Calculated properties

1. ordered Sc₀.₇₅Al₀.₂₅N (0 1 0) surface (C2/m), 6.2 Å thick layer: HSEsol electron affinity χ 1.97 eV
2. beta-Ga2O3 (C2/m), (100) surface, 12.1 Å film: PBE electron affinity χ 4.99 eV [experiment: electron affinity 4 eV (single crystal, (100) face, photoemission spectroscopy)]
3. chalcopyrite AgInS₂ (1 1 0) surface (I4̄2d), 4.1 Å thick layer: PBEsol electron affinity χ 4.06 eV
4. InGa2Al3Sb6 (P31m), (10-10) surface, 13.3 Å film: PBE electron affinity χ 4.01 eV
5. ordered In₀.₅Ga₀.₅N (112̄0) surface (R3m), 10.2 Å thick layer: vdW-DF-cx electron affinity χ 4.59 eV
6. wurtzite GaP (P63mc), (10-10) surface, 13.4 Å film: SCAN electron affinity χ 3.88 eV [experiment: GaP (cubic, F-43m): electron affinity 4 eV]
7. InBr, two-dimensional (2D) nanosheet: BLYP electron affinity χ 2.46 eV
8. ordered SnS₁.₅Se₀.₅ (P2₁/m), two-dimensional (2D) nanosheet, 1 layer thick: rev-vdW-DF2 electron affinity χ 5.47 eV